Calculations on orthorhombic W3GeSi5(010) surface (space group Fmm2) (20.7 Å thick) with LDA yield a workfunction of 4.62 eV.
With r2SCAN, we obtain for ε-TiO(10-11) surface (9.5 Å thick) a workfunction of 3.46 eV. In the lab, TiO (phase not stated) shows a work function of 4.7 eV (photoemission spectroscopy).
Calculations on tetragonal PbSi4Ge5(100) surface (space group I-4m2) (8.1 Å thick) with PBE (remark: doubtful: the cells may differ in a second way, such as a distortion that only some of them made, so their differences needn't come from the stated change) yield a workfunction of 4.69 eV.
Calculations on a (001) film of LuS (about 11 Å thick, with scandium in place of the outermost lutetium) with PBEsol yield a workfunction of 2.88 eV.
With PBEsol, we obtain for orthorhombic NiSi(100) surface (space group Pnma) (10.3 Å thick) a workfunction of 4.91 eV. As measured, NiSi (Pnma) has a work function of 4.82 eV.
With PW91, we obtain for the (11-20) surface of theta-TaN (space group P-6m2) (7.3 Å film) a workfunction of 4.04 eV. Measurements on TaN (phase not stated) find a work function of 4.3 eV (film, approximate, gate metal).
With LDA, we obtain for rhombohedral PdNi(10-10) surface (space group R-3m) (5.4 Å thick) a workfunction of 4.98 eV.
Calculations on cubic CaB6(110) surface (space group Pm-3m) (8.8 Å thick) with PBE yield a workfunction of 5.09 eV. Measurements on CaB6 (Pm-3m) find a work function of 2.86 eV (thermionic emission).
Calculations on a sheet of tetragonal CuSnO2 (space group P4mm) (1-layer slab) with PBE+D3 (remark: doubtful) yield a workfunction of 5.21 eV.
With optB88-vdW, we obtain for hexagonal Nb2CN(11-20) surface (space group P-6m2) (7.4 Å thick) a workfunction of 4.34 eV.
Calculations on a sheet of graphite (C) (space group P63/mmc) (2-layer slab) with SCAN (remark: doubtful) yield a workfunction of 4.34 eV. Measurements on C (graphene, P63/mmc) find a work function of 4.6 eV (monolayer).
Calculations on rhombohedral ordered Ta0.5Nb0.5C(11-20) surface (space group R-3m) (4.7 Å thick) with PBEsol yield a workfunction of 4.18 eV.
Calculations on a (11-20) film of PdTe (about 10 Å thick, with calcium in place of the outermost palladium) with HSE06 (remark: doubtful: this k-mesh is coarse for a metal) yield a workfunction of 4.02 eV.
Calculations on a sheet of TaSe2 (space group P63/mmc) (4 layers) with PBE+D3(BJ) yield a workfunction of 5.41 eV. When TaSe2 (P63/mmc) is measured, the work function is 5.5 eV (film, 4 layers, in-situ ultraviolet photoemission).
Calculations on rock-salt SnSe(110) surface (10.5 Å thick) with WC yield a workfunction of 4.02 eV. Experiment gives SnSe (Pnma) a work function of 3.9 eV.
With PBEsol, we obtain for hexagonal MoP(11-20) surface (space group P-6m2) (8.0 Å thick) a workfunction of 4.59 eV.